Calculations on orthorhombic MoNi5 (space group Cmmm, no. 65) (at 8 GPa) with r2SCAN+SOC yield a V/N of 10.9 Å³/atom. Calculations on rhombohedral CsNa2P (space group R-3m, no. 166) with DFT (r2SCAN) yield a V/N of 32.4 Å³/atom. Calculations on rhombohedral Ge2S3 (space group R-3, no. 148) with r2SCAN+rVV10 yield a V/N of 21.2 Å³/atom. Calculations on Ruddlesden-Popper barium orthostannate with rigid-ion Morse (force field) yield a V/N of 16.4 Å³/atom. When Ba2SnO4 (I4/mmm) is measured, the volume is 16.17 Å³/atom (diffraction). With MS2, we obtain for orthorhombic tungsten digermanide (WGe2) (space group Fddd, no. 70) a V/N of 14.9 Å³/atom. With DFT-PBEsol, we obtain for tetragonal AuAg4 (space group I4/m, no. 87) (at 2.5 GPa) a V/N of 16.4 Å³/atom. Calculations on cubic Hf2Ru6B (space group Fm-3m, no. 225) with WC yield a V/N of 14.1 Å³/atom. With DFT (LDA), we obtain for face-centered cubic palladium a V/N of 14.1 Å³/atom. In the lab, it shows a volume of 14.75 Å³/atom (diffraction). With r2SCAN+SOC, we obtain for Ca2AgSn (space group P4/mmm) a V/N of 26.4 Å³/atom. With vdW-DF3-opt2, we obtain for monoclinic ordered Zr0.5Hf0.5SeTe (space group P2/m, no. 10) a V/N of 27.5 Å³/atom. Calculations on scheelite-type LuVO4 (space group I41/a) with HSE12s yield a V/N of 11.2 Å³/atom. Measurements on LuVO4 (I41/amd) find a volume of 12.80 Å³/atom (298 K, diffraction). Calculations on trigonal Sr2CdI6 (space group P-31m, no. 162) with HSE06+D3 yield a V/N of 44.2 Å³/atom.